Ge<sub>2</sub>SiH, 2D form, outermost H replaced by Cl by HSE06 -> calculated band gap 1.47 eV
Ge<sub>4</sub>Si (space group C2/m) by HSEsol -> calculated band gap 0.93 eV; vs experiment: Ge0.8Si0.2 (diamond, random alloy, Fd-3m): band gap 0.85 eV (300 K)
VMo<sub>2</sub>NbO<sub>8</sub> (space group Pmmm) by r²SCAN (remark: doubtful) -> density of states within about 0.4 eV of the Fermi energy 0.590 states/eV per atom
IrCoNiSi<sub>6</sub> (space group I4mm) by r²SCAN -> calculated band gap 0.00 eV
MgCdZn<sub>3</sub>Se<sub>5</sub> (space group Imm2), neutral Cd-on-Zn antisite (site 2 of 3), 30-atom cell, μ<sub>i</sub> = μ<sub>i</sub>(pure element) by PBEsol -> formation energy E<sub>f</sub> 0.23 eV
ZrO2 (space group P42/nmc), (100) surface, 5.4 Å film by LDA (remark: doubtful: it includes the strain energy of another functional's geometry) -> surface energy σ 2.03 J m⁻²; vs experiment: ZrO2 (tetragonal, P42/nmc): mean surface energy 0.9 J/m² (nanostructure, surface enthalpy, nanocrystalline samples, area from XRD crystallite size, oxide melt solution calorimetry)
Ti<sub>4</sub>N<sub>4</sub>SO (space group Cm), substitutional C impurity at the N site (site 1 of 2), 1 of 12 replaced by PBE -> energy of substitution 3.73 eV
CdZn<sub>5</sub>Se<sub>3</sub>Te<sub>3</sub> (space group P3m1), substitutional Br impurity at the Se site (site 1 of 3), 1 of 9 replaced by r2SCAN+D4 -> calculated widest gap in the density of states around E<sub>F</sub> 0.408 eV, calculated HOMO-LUMO energy gap ΔE<sub>HL</sub> 0.000 eV
CoCu (space group P6<sub>3</sub>/mmc) by MEAM (force field) -> compression modulus 197 GPa
B20 NiSi (space group P213) by PET-MAD-S 1.6 (machine-learned potential) -> cell volume per atom 11.2 Å^3/atom; vs experiment: NiSi (Pnma): volume 12.10 Å³/atom (diffraction)
Mg<sub>4</sub>ZnO<sub>5</sub> (space group I4/m), (110) facet, 18.9 Å slab by PBE -> ionization potential (IP) 4.73 eV
RuGe<sub>2</sub>, film with its surfaces parallel to the (111) planes, thickness ~14 Å, Ag replacing the outermost Ge atoms by PBE -> vacuum work function 4.02 eV